K2Te3 (space group Pnma), +1.2% shear, axes [010] and [001] by PET-OMat-S (machine-learned potential) -> E_strain 0.110 meV atom⁻¹, shearing stress 0.068 GPa
HfSi2O6 (space group C222) by HSEsol -> calculated band gap 6.61 eV
CoFeVGe (space group F-43m), -1.5% uniaxial strain parallel to [111] by GGA-PBEsol -> net magnetic moment μ 0.48 μB per atom; vs experimental value: unstrained CoFeVGe (alloy, Im-3m): saturation moment per atom = 0.4481 μB (100 K, magnetization isotherm to 3 T)
In2GaB3Sb6 (space group P3m1) by PET-MAD-S 1.6 (machine-learned potential) -> E_f 0.29 eV/atom
ferroelectric NbLiO3 by r2SCAN meta-GGA -> V/N 10.6 A^3/atom; vs experimental value: volume = 10.63 Å³/atom (293 K, diffraction)
L21 AlPt2Mn, lattice parameters set to MnAu2Al values by DFT-LDA -> near-Fermi-level density of states (DOS, window half-width ≈ 0.2 eV) 0.522 states/eV per atom, ⟨vF⟩ 6.434 10⁵ m/s, spin polarisation of the electronic states near the Fermi level -17.66 %, maximum spin magnetic moment on a single atom 3.771 Bohr magnetons
beta-Sn3N4, initial space group P63/m by MACE-MPA-0 (machine-learned potential) -> V/N 17.1 A^3/atom
ordered YSc0.5In1.5N3 (space group C2), +0.8% uniaxial strain parallel to [001] by r2SCAN meta-GGA -> electron effective mass m* 0.19 m_e
VPbSe3 (space group Pm-3m) by GGA-PBEsol (remark: not the ground state; without LO-TO splitting) -> highest-frequency Γ mode without LO–TO splitting 239 1/cm
orthorhombic BaCl2 (space group Pnma), +1.5% biaxial strain in the (100) plane, other dimensions held by GGA-PBEsol -> calculated band gap 4.98 eV
Al2CdGeO6 (space group R3) by GGA-PBE -> ρ 5.546 g/cm3, mean nearest-neighbour distance 1.920 Å, a-axis lattice constant 5.083 Å, unit cell dimension c 13.45 Å, average first-shell bond length around the Al site 1.922 Å
Li3Zn (space group Fm-3m) by GGA-PBEsol -> near-Fermi-level density of states (DOS, window half-width ≈ 0.2 eV) 0.457 states/eV per atom, ⟨vF⟩ 7.420 10⁵ m/s, VRH shear modulus G 9.33 GPa, Hill Young's modulus EH 24.93 GPa, elastic stiffness constant C11 28.21 GPa, elastic stiffness constant C12 23.93 GPa
LiF by DFT-LDA -> ρ 2.878 g/cm3, mean nearest-neighbour distance 1.956 Å, a-axis lattice constant 3.912 Å, mean bond length between the Li site and its 6 nearest neighbours 1.956 Å; vs experimental value: density = 2.63 g/cm³ (cubic), a = 4.03 Å (rock-salt)
defect chalcopyrite HgGa2S4 (space group I-4), +2% uniaxial strain along [001], other dimensions held by GGA-PBEsol -> mean nearest-neighbour distance 2.330 Å, shortest bond length from Ga to its first coordination sphere 2.293 Å, longest Ga bond length in the first coordination shell 2.295 Å
AlPS4 (space group I-4) by PET-OMAD-S (machine-learned potential) -> wavenumber of the lowest-lying optical phonon at the Brillouin zone centre (negative if imaginary) 95.24 1/cm
CrSe2 (space group Pa-3) by rev-vdW-DF2 -> near-Fermi-level density of states (DOS, window half-width ≈ 0.4 eV) 0.387 states/eV per atom, spin polarisation of the electronic states near the Fermi level -21.25 %, maximum spin magnetic moment on a single atom 2.448 Bohr magnetons, total energy relative to the octahedrally coordinated 1T polytype 58.22 meV atom⁻¹
ordered SnS0.5Se0.5 (space group R-3m), lattice parameters set to Ge2SSe values by rSCAN -> calculated band gap 0.00 eV
Fe2BaS3 (space group Cmcm) by GGA-PBEsol -> near-Fermi-level density of states (DOS, window half-width ≈ 0.4 eV) 0.639 states/eV per atom
ZrSiC2 (space group R3m) by WC -> calculated band gap 0.94 eV
FeRuTi2O6 (space group R3) by vdW-DF-C09 (remark: doubtful: it includes the strain energy of another functional's geometry) -> E_f -2.49 eV/atom
Mo2WNb (space group Cmm2), +1.5% uniaxial strain parallel to [100] by PET-OMat-S (machine-learned potential) -> V/N 16.6 A^3/atom
VMoS2Se2 (space group P-6m2) by PBE+D3(BJ) -> ρ 5.691 g/cm3, mean nearest-neighbour distance 2.438 Å, a-axis lattice constant 3.217 Å, unit cell dimension c 12.01 Å, mean bond length between the V site and its 6 nearest neighbours 2.363 Å
Ga6PAs5 (space group Cm), -2.25% biaxial strain in the (001) plane by r²SCAN+D3(BJ) -> harmonic mean of the directional hole effective masses 0.140 m_e
ordered W0.25Mo0.75Te2 (space group Pmm2) by rev-vdW-DF2 (remark: doubtful) -> electron effective mass m* 0.48 m_e